According to PBEsol, half-Heusler LiInSn in F-43m has a lattice constant a of 6.681 Å, a density of 5.357 g/cm³, a mean distance to the nearest neighbour of 2.893 Å and a shortest distance between two atoms of 2.893 Å. Experimentally, it has a = 6.676 Å (powder, diffraction). At the PBE level, In replacing Zn (In_Zn) (site 3 of 6) in S1 Zn1 in Cm (substituted fraction x = 1/18) shows a lattice constant a of 6.716 Å, a lattice constant b of 3.879 Å, a lattice constant c of 19.21 Å, a mean distance from the doped site to its 4 nearest neighbours of 2.637 Å and a change in volume per atom of 2.514 %. According to r²SCAN, chalcopyrite CdGeAs2 in I-42d has a lattice constant a of 5.981 Å and a lattice constant c of 11.30 Å. In experiments on it, a = 5.945, c = 11.215 Å (tetragonal chalcopyrite, high-resolution XRD). At the PBEsol level, Zr replacing Sc (Zr_Sc) in Fe4 Gd1 Sc1 in F-43m (substituted fraction x = 1/4) (remark: not the ground state) shows a lattice constant a of 7.001 Å, a mean distance from the doped site to its 16 nearest neighbours of 2.933 Å and a change in volume per atom of 0.437 %.